Calculated properties

We ran HSE06 hybrid DFT on copper chromium selenide (Cu₂CrSe₄) (P4̄2m) (remark: doubtful: it includes the strain energy of another functional's geometry) and found that its formation energy from the elements is -0.1 eV/atom. When the (100) facet of Fe-Rh-Pd compound Fe₃RhPd₂ (Cmmm) (thickness t = 7.5 Å) is calculated with r2SCAN meta-GGA, the N(E) within ~0.2 eV of E_F is 0.765 states/eV per atom, the spin polarisation of the electronic states near the Fermi level is -71.58 % and the maximum local spin moment is 3.344 μB. We ran HSE06 hybrid DFT on the (112̄0) facet of potassium calcium bismuth iodide (KCaBiI₆) (P312) (thickness t = 3.9 Å) and found that its surface energy γ is 0.1 J/m2. When Al_Zn (next to 2 Zn) in Sr-Zn-Ga compound Sr₃Zn₃Ga (P1̄) (1/12 substitution) is calculated with HSE06 hybrid DFT (remark: doubtful: it includes the strain energy of another functional's geometry), the substitutional energy is 0.0 eV. We ran r2SCAN meta-GGA on the (001) surface of AgNiO2 (C2/c) (7.4 Å film) and found that its maximum local spin moment is 0.912 μB. We ran DFT-LDA on Seᵢ× in Pt₃TeS₂Se₃ (P3m1) (36-atom supercell, elemental reference states) (remark: doubtful: it includes the strain energy of another functional's geometry) and found that its ΔE_f is 0.9 eV. We ran SevenNet-0 (machine-learned potential) on manganese cobalt lead antimonide (Mn₄Co₈Pb₃Sb) (Pm3̄m) and found that its mean atomic volume is 14 A^3/atom. We ran HSE06 hybrid DFT on Re_Ti in C15 TiCo₂ (Fd3̄m) (with 25% rhenium) and found that its N(E) within ~0.4 eV of E_F is 0.390 states/eV per atom, its spin polarisation of the electronic states near the Fermi level is 12.85 %, its net spin magnetic moment per cell is 11.86 μB and its maximum local spin moment is 1.876 μB. When v_As× (site 1 of 2) in Sn₄As₃S (Cmmm) (32-atom supercell, elemental reference states) is calculated with SG4 (remark: doubtful: it includes the strain energy of another functional's geometry), the ΔE_f is 0.8 eV. We ran BEEF-vdW on Br substituting for Se in Sc5Se4 (I4/m) (1 in 12) and found that its N(E) within ~0.4 eV of E_F is 0.874 states/eV per atom. When Y2Ir3Ga (R-3m) is calculated with GGA-PBEsol, the N(E) within ~0.4 eV of E_F is 0.649 states/eV per atom. We ran HSE06 hybrid DFT on Au_Hg in cesium lithium mercury telluride (CsLiHgTe₂) (I4̄m2) (1/5 substitution) and found that its calculated maximum gap around the Fermi energy is 1.422 eV and its calculated energy of the lowest unoccupied state relative to the highest occupied state is 0.000 eV. We ran GGA-PBEsol on Hg_Al (site 1 of 2) in indium gallium aluminum nitride (InGaAl₂N₄) (I4̄) (1/8 substitution) (remark: doubtful) and found that its net spin magnetic moment per cell is 0.332 μB and its maximum local spin moment is 0.053 μB. In the lab, In (I4/mmm) shows a work function of 4.2 eV. We ran r2SCAN meta-GGA on In (101̄0) (P6₃/m) (thickness t = 10.1 Å) (remark: doubtful) and found that its WF is 4.0 eV. We ran r2SCAN meta-GGA on vanadium replacing Mg in magnesium molybdenum nitride (MgMoN₂) (P6₃/mmc) (1/8 substitution) and found that its net spin magnetic moment per cell is 3 μB and its maximum local spin moment is 2.189 μB. Experiment gives bulk GdNbO4 (monoclinic fergusonite, C2/c) a band gap of 4.93 eV (powder, UV-vis diffuse reflectance). When scheelite GdNbO₄ (101) (thickness t = 14.2 Å) is calculated with r2SCAN meta-GGA (remark: doubtful: the cells may differ in a second way, such as a distortion that only some of them made, so their differences needn't come from the stated change), the calculated electronic band gap is 4.1 eV.